According to PBE+D3(BJ), HfSnS₄ [P-3m1, trigonal] has a formation energy of -1.1 eV per atom.
At the r2SCAN level, Ta₂NbP₃ [P-3m1, trigonal] shows a mass per unit volume of 9.396 g/cm³, an average nearest-neighbor distance ⟨dNN⟩ of 2.517 Å, a unit-cell parameter a of 3.575 Å, a unit cell dimension c of 8.746 Å and an average P-site bond length (6 nearest neighbors) of 2.527 Å.
According to PBE, LaGdO₃ [P3m1, trigonal] (-1% (0001) biaxial strain) has a highest spin moment of any atom of 6.773 μ_B, a strain energy of 2.561 meV/atom and an average in-plane stress (σxx + σyy)/2 (tensile > 0) of -2.521 GPa.
According to rev-vdW-DF2, SnGe₃S₂Se₂ [Pm, monoclinic] has a minimum distance from Sn to its nearest neighbors of 2.664 Å and a largest Sn–ligand distance in the first coordination shell of 2.760 Å.
According to LDA, cubic perovskite CsZnF₃ has a formation energy of -2.7 eV per atom.
According to PBE, Zr₂AlN MAX phase has a calculated energy gap of 0.0 eV.
According to LDA, La₂Y₂Lu₂O₉ [P3m1, trigonal] (remark: doubtful) has an electron band mass of 1.81 m_0.
At the vdW-DF-cx level, HfCu₃ [P6₃/mmc, hexagonal] (remark: doubtful: it includes the strain energy of another functional's geometry) shows a formation energy of 0.0 eV per atom.
According to PBE, Sr₂ZrSnO₆ [P4/mcc, tetragonal] has a highest phonon frequency at q = 0 for the cell used in the calculation of 763.6 cm⁻¹ and a ΔE relative to the I4/m configuration of 7.271 meV/atom.
At the PBEsol level, MnTiO₃ [R3c, rhombohedral] (under 2.5 GPa pressure) shows a cell volume per atom of 10 Å³/atom. In experiments on MnTiO3 (R-3) at ambient pressure, the volume is 10.89 Å³/atom (diffraction).
According to PBEsol, Ti3N2P2 [P21/m] has a mass per unit volume of 3.719 g/cm³, an average nearest-neighbor distance ⟨dNN⟩ of 2.030 Å, a unit-cell parameter a of 7.096 Å, a b of 4.471 Å, a unit cell dimension c of 7.322 Å and a β angle of the conventional unit cell of 116.1 degrees.
At the PBEsol level, ZrTiSi₂ [Pmn2₁, orthorhombic] (-4.5% axial strain in the [010] direction) shows a strain energy of 19.23 meV/atom and a longitudinal stress in uniaxial tension (+) or compression (−) of -8.407 GPa.
According to PBE, GaAlNBi [Pmm2, orthorhombic] has a lowest zone-center optical phonon frequency (negative if imaginary) of 67.72 cm⁻¹.
According to PBE, Si₄Ge₂CSn [P3m1, trigonal] (ordered P3m1 structure with 31% unlike-atom pairs) has a density of states N(E) averaged over approximately EF ± 0.4 eV of 0.177 states/eV per atom.
According to HSE06@PBE, zircon (ZrSiO₄) (-0.75% (001) biaxial strain) has a calculated energy gap of 7.0 eV. Experiment gives unstrained ZrSiO4 (body-centred tetragonal, I41/amd) a band gap of 6.5 eV (approximate).
According to PBEsol, cubic Na₂MoO₄ has a calculated minimum direct band gap of 4.448 eV. Measurements on Na2MoO4 (Fd-3m) find an optical gap of 4.57 eV (absorption edge from [F(R)hv]^2 plot, UV-Vis diffuse reflectance).